First-principles data

crystal; symmetry; method; remark; formation enthalpy [eV/atom]; expt.
BaSrCaFeO6; P42/mmc; SOGGA; doubtful: it includes the strain energy of another functional's geometry; -2.18; -
CMoNb2; Cmcm; PET-OMat-S (machine-learned potential); -; -0.02; -
B4W3; Immm; r²SCAN+rVV10; -; -0.26; -
K2TaBr6; Fm-3m; SCAN; doubtful: it includes the strain energy of another functional's geometry; -1.53; -
AgCaCoSi2; I-4m2; LDA; doubtful: it includes the strain energy of another functional's geometry; -0.38; -
Ga4HgP4Te; R3m; PBEsol; -; -0.27; -
Mo5V; Cmmm; PET-OMat-S (machine-learned potential); -; -0.07; -
La5Pb4; C2/m; BEEF-vdW; doubtful: it includes the strain energy of another functional's geometry; -0.53; La5Pb4 (Pnma): formation enthalpy -621.3 kJ/mol (300 K, direct isoperibol calorimetry)
Ag2CaO4; I41/a; PBEsol; -; -1.09; -
C3H9IPb; P21/m; r²SCAN+D3(BJ); -; -0.14; -
CoCuSe4Sn; Imma; LDA; doubtful: it includes the strain energy of another functional's geometry; -0.27; -
CuNi2Zr2; C2/c; PET-OMat-S (machine-learned potential); -; -0.35; -
WCoPt2; P4/mmm; r2SCAN; "not the ground state; doubtful: it includes the strain energy of another functional's geometry"; -0.01; -
ordered Hf0.75Zr0.25Fe; P4/mmm; r2SCAN; -; -0.13; -
Hg3STe2; Imm2; WC; -; -0.19; -
Hf3Se7SnTe; P3m1; LDA; doubtful: it includes the strain energy of another functional's geometry; -1.02; -
FeRh4AgGa2; P4/mmm; PET-OMat-S (machine-learned potential); -; -0.31; -
HfSe6VZr; P312; r²SCAN+rVV10; -; -1.28; -
MoNi2Te6; C2/m; SevenNet-0 (machine-learned potential); "not the ground state; doubtful: it includes the strain energy of another functional's geometry"; -0.20; -
S6Sn2Ta; C2/m; rVV10; -; -0.69; -
rutile-type ZrO2; P42/mnm; TPSS; doubtful: it includes the strain energy of another functional's geometry; -3.45; ZrO2 (monoclinic, P21/c): formation enthalpy -3.737 eV/atom (298 K)
La2Cu6Al; P-3m1; PET-MAD-S 1.6 (machine-learned potential); -; -0.17; -
Cr8Pt; I4/mmm; SevenNet-l3i5 (machine-learned potential); -; -0.04; -
CdSnN2; I-42d; PBEsol; -; 0.14; -